Computed values

Calculations on SnSi5 [I-4m2] (+3% uniaxial strain along [001]) with DFT-HSE06 yield a theoretical energy gap of 0.8 eV.
Calculations on monoclinic Hf2Na2O5 [C2/m] with LDA+U yield an electron effective mass m* of 0.52 m_0.
Calculations on CdAl2S4 [R-3m] (on the lattice of MgAl2S4) with r2SCAN+D3(BJ) (remark: without LO-TO splitting) yield an ω_max(Γ) of 606 cm^-1. Experiment gives unstrained CdAl2S4 (I-4) a highest zone-centre phonon of 446.9 cm⁻¹ (single crystal, Raman scattering at room temperature).
Calculations on LiCd2GaS4 [I-42m] (on the lattice of LiZn2GaS4) with DFT-PBEsol (remark: without LO-TO splitting) yield an ω_max(Γ) of 502 cm^-1.
Calculations on trigonal Zn3MgS3Se [P3m1] with DFT (LDA) yield an atomic volume of 20 Å³/atom.
With r2SCAN+SOC, we obtain for Zr3Mo2 [R-3m] an electronic density of states near the Fermi level (within about 0.2 eV) of 0.937 states/eV per atom.
Calculations on cubic NiWTi2 [Fm-3m] (+1.5% uniaxial strain along [001], other dimensions held) with EAM (force field) yield a softest optical mode frequency at q = 0 (negative if unstable) of 170.0 cm^-1.
With DFT-r2SCAN, we obtain for tetragonal AlMo2Sb3 [P-4m2] (on the lattice of Nb2AlSb3) a ρλ figure of merit for c-axis transport of 34.77 10⁻¹⁶ Ω m².
With DFT-HSE06, we obtain for tetragonal Bi2Ca2Sr2S [I4/mmm] a theoretical energy gap of 1.2 eV.
Calculations on orthorhombic AlInB2As4 [Pmm2] with DFT-r2SCAN (remark: without LO-TO splitting) yield an ω_max(Γ) of 595 cm^-1.
With r2SCAN+SOC, we obtain for orthorhombic InCuPdHf [Imm2] an atomic volume of 17 Å³/atom.
With rVV10, we obtain for orthorhombic Ga2Te5 [Cmc2_1] an electron effective mass m* of 0.21 m_0.
Calculations on rhombohedral ScBaSe2 [R-3m] with HISS yield an atomic volume of 26 Å³/atom.
With TPSS, we obtain for trigonal AlIn3As2Sb2 [P3m1] (remark: doubtful: it includes the strain energy of another functional's geometry) an E_f of -0.1 eV atom⁻¹.
With DFT-PBEsol, we obtain for Ti8MgCd3 [C2/m] an atomic volume of 18 Å³/atom.
Calculations on tetragonal VRb2AgO4 [I-42m] (at 2.5 GPa) with DFT-r2SCAN yield a softest optical mode frequency at q = 0 (negative if unstable) of -93.29 cm^-1, an average electronic part of the relative permittivity of 3.209, a directionally averaged long-wavelength refractive index of 1.792 and an optical birefringence (extraordinary minus ordinary) of 0.150.
With PET-OMat-S (machine-learned potential), we obtain for tetragonal La2O2Te [I4/mmm] a κl,avg (300 K) of 7.288 W/(m K), an in-plane (⊥ c) lattice thermal conductivity at 300 K of 9.116 W/(m K), a c-axis lattice thermal conductivity at 300 K of 3.631 W/(m K) and an average lattice thermal conductivity of the isotopically pure crystal at 300 K of 7.509 W/(m K).
Calculations on monoclinic AlNaS2 [C2/c] with MN12-SX yield a theoretical energy gap of 4.4 eV.
Calculations on Ta3Pt [Pm-3n] with DFT-HSE06 yield an atomic volume of 17 Å³/atom.
Calculations on rhombohedral OsThH6 [R-3m] (at 2 GPa) with DFT-HSE06 (remark: without LO-TO splitting) yield an ω_max(Γ) of 2141 cm^-1.
Calculations on LuZnPO [R-3m] with TASK yield a hole conductivity effective mass (directional harmonic mean) of 0.374 m_0.
Calculations on monoclinic BiBaO3 [C2/m] (+2% biaxial strain in the (001) plane, other dimensions held) with DFT-HSE06 yield a theoretical energy gap of 0.7 eV.
Calculations on orthorhombic AgLiS [Cmme] with MGGAC yield an electron effective mass m* of 0.47 m_0.
Calculations on B2 CuTi (on the lattice of TiRu) with DFT-PBEsol yield a total magnetic moment per atom of 0.0 μB per atom.
Calculations on tetragonal Al2Pt3Mo [P4/mmm] with WC yield an electronic density of states near the Fermi level (within about 0.2 eV) of 0.493 states/eV per atom.
Calculations on orthorhombic PdCs2O2 [Cmc2_1] with DFT-PBEsol yield a bulk modulus B of 55 GPa.
Calculations on orthorhombic AuCs3Br2 [Immm] with PET-OMat-S (machine-learned potential) yield a largest normal-mode wavenumber at the simulation cell's Brillouin-zone center of 73.25 cm^-1.
Calculations on monoclinic CdZn2MgTe4 [Pm] with PET-OMat-S (machine-learned potential) yield an atomic volume of 32 Å³/atom.
With DFT-r2SCAN, we obtain for orthorhombic SnIn [Fddd] an atomic volume of 27 Å³/atom.
With DFT (LDA), we obtain for zincblende CdTe (+1.5% shear strain between [110] and [001]) an E_strain of 0.510 meV/atom and a shear stress of 0.333 GPa.
Calculations on orthorhombic Al3Cu2NiScY2 [Amm2] with vdW-DF3-opt2 yield an atomic volume of 18 Å³/atom.
Calculations on hexagonal Mo2TaC3 [P-6m2] with DFT-r2SCAN yield an atomic volume of 11 Å³/atom.